r²SCAN gives orthorhombic Y2CuInS4 in Cmcm (at 300 K) a lattice contribution to the thermal conductivity parallel to a of 1.4 W m⁻¹ K⁻¹, a κ_ph ∥ b of 0.71 W m⁻¹ K⁻¹ and a κ_ph ∥ c of 1.1 W m⁻¹ K⁻¹.
r²SCAN predicts that grossite calcium dialuminate (at 600 K) has a lattice contribution to the thermal conductivity parallel to a of 3.4 W m⁻¹ K⁻¹, a κ_ph ∥ b of 3.3 W m⁻¹ K⁻¹ and a κ_ph ∥ c of 4.6 W m⁻¹ K⁻¹.
r²SCAN predicts that tetragonal ordered In0.5Al0.5P in I-42d (at 300 K) has a phonon thermal conductivity (κ_ph) of 28 W m⁻¹ K⁻¹, a lattice thermal conductivity without isotope scattering of 28 W m⁻¹ K⁻¹, a lattice thermal conductivity at a grain size of 100 nm of 6.6 W m⁻¹ K⁻¹, a lattice thermal diffusivity of 18 mm²/s, a C_V of 1.56 MJ/(m³ K) and a specific-heat-weighted anharmonic phonon linewidth in percent of frequency of 0.57.
r²SCAN gives rhombohedral Ho6WO12 in R-3 (at 600 K) a phonon thermal conductivity (κ_ph) of 2.3 W m⁻¹ K⁻¹, a lattice thermal conductivity without isotope scattering of 2.3 W m⁻¹ K⁻¹, a lattice thermal conductivity at a grain size of 100 nm of 1.9 W m⁻¹ K⁻¹, a lattice thermal diffusivity of 0.79 mm²/s, a C_V of 2.93 MJ/(m³ K) and a specific-heat-weighted anharmonic phonon linewidth in percent of frequency of 5.4.
r2SCAN+U gives rhombohedral ZnNiFe4O8 in R3m (at 300 K) a phonon thermal conductivity (κ_ph) of 5.7 W m⁻¹ K⁻¹, a lattice thermal conductivity without isotope scattering of 5.7 W m⁻¹ K⁻¹, a lattice thermal conductivity at a grain size of 100 nm of 4.0 W m⁻¹ K⁻¹, a lattice thermal diffusivity of 1.9 mm²/s, a C_V of 3.00 MJ/(m³ K) and a specific-heat-weighted anharmonic phonon linewidth in percent of frequency of 2.8.
r²SCAN gives Ba3CaSi2 in Ibam (at 300 K) a phonon thermal conductivity (κ_ph) of 1.1 W m⁻¹ K⁻¹, a lattice thermal conductivity without isotope scattering of 1.1 W m⁻¹ K⁻¹, a lattice thermal conductivity at a grain size of 100 nm of 0.89 W m⁻¹ K⁻¹, a lattice thermal diffusivity of 1.1 mm²/s, a C_V of 1.07 MJ/(m³ K) and a specific-heat-weighted anharmonic phonon linewidth in percent of frequency of 2.5.
r²SCAN predicts that zircon-type hafnium silicate (at 300 K) has a phonon thermal conductivity (κ_ph) of 20 W m⁻¹ K⁻¹, a lattice thermal conductivity without isotope scattering of 20 W m⁻¹ K⁻¹, a lattice thermal conductivity at a grain size of 100 nm of 11 W m⁻¹ K⁻¹, a lattice thermal diffusivity of 7.9 mm²/s, a C_V of 2.56 MJ/(m³ K) and a specific-heat-weighted anharmonic phonon linewidth in percent of frequency of 1.0. In experiments on it, the thermal conductivity is 13.3 W/(m K) (polycrystal, 97.6% dense, 303 K, laser flash and hot disk).
r2SCAN+rVV10 gives tetragonal barium thioaluminate (BaAl2S4) in P4/nbm (at 300 K) a lattice contribution to the thermal conductivity parallel to a of 2.8 W m⁻¹ K⁻¹, a κ_ph ∥ b of 2.8 W m⁻¹ K⁻¹ and a κ_ph ∥ c of 12 W m⁻¹ K⁻¹.
r2SCAN+rVV10 gives Ag2MnAlSe4 in I-4 (at 300 K) (remark: metallic, and in good metals electrons carry most of the heat; the lattice part leaves out scattering by electrons, so may be too high) a lattice contribution to the thermal conductivity parallel to a of 0.98 W m⁻¹ K⁻¹, a κ_ph ∥ b of 0.98 W m⁻¹ K⁻¹ and a κ_ph ∥ c of 0.96 W m⁻¹ K⁻¹.
r²SCAN gives raspite (lead tungstate) (at 600 K) a lattice contribution to the thermal conductivity parallel to a of 0.86 W m⁻¹ K⁻¹, a κ_ph ∥ b of 1.1 W m⁻¹ K⁻¹ and a κ_ph ∥ c of 0.73 W m⁻¹ K⁻¹.
r²SCAN gives Li2GeO3 in Cmc21 (at 600 K) a lattice contribution to the thermal conductivity parallel to a of 4.5 W m⁻¹ K⁻¹, a κ_ph ∥ b of 5.5 W m⁻¹ K⁻¹ and a κ_ph ∥ c of 7.8 W m⁻¹ K⁻¹.
r2SCAN+rVV10 gives trigonal Zr5Te6 in P-3m1 (at 600 K) (remark: metallic, and in good metals electrons carry most of the heat; the lattice part leaves out scattering by electrons, so may be too high) a phonon thermal conductivity (κ_ph) of 0.80 W m⁻¹ K⁻¹, a lattice thermal conductivity without isotope scattering of 0.80 W m⁻¹ K⁻¹, a lattice thermal conductivity at a grain size of 100 nm of 0.71 W m⁻¹ K⁻¹, a lattice thermal diffusivity of 0.50 mm²/s, a C_V of 1.59 MJ/(m³ K) and a specific-heat-weighted anharmonic phonon linewidth in percent of frequency of 5.5.